Al2O3: α-Al2O3 with 1 Al and 1 H added, in charge state +2, structure c6bc84 / our DFT code (PBEsol) / total energy change from the initial state -2.94 eV
TmRh6P4 in P-6 / DFT (r2SCAN) / density 9.66 g/cm³ / ΔE vs. competing phases 41 meV atom⁻¹ / DOS at E_F 0.37 per eV per atom
CaAl12Si4O27 in P-3, neutral Si vacancy (VSi) / DFT (r2SCAN) / vacancy-induced change in total magnetic moment 0.00 Bohr magnetons
NV⁻ centre with a double Ge cap in 3C-SiC strained by (0, +0.6, 0)% at a ¹³C abundance of 0.9% and a ²⁹Si abundance of 4.7% / VASP (HSE06) and PyCCE / number of nuclear quantum memories per colour centre 0.540 / Ramsey dephasing time 2.47 µs / Hahn-echo coherence time T_2 1.44 ms
Li3VS4 in I-42m / r2SCAN+rVV10 / magnetic moment 0.00 μB/atom
BaMg2Pt2 in I4/mmm / DFT (r2SCAN) / magnetic moment 0.00 μB/atom
ThAsSe in P4/nmm / DFT (r2SCAN) / density 8.74 g/cm³ / ΔE vs. competing phases 13 meV atom⁻¹ / crystal binding energy relative to isolated atoms 5.42 eV/atom / DOS at E_F 0.32 per eV per atom
LaRuSi in P4/nmm / r2SCAN+rVV10 / volume 21.2 Å^3/atom [experiment: volume 20.92 Å³/atom (diffraction)]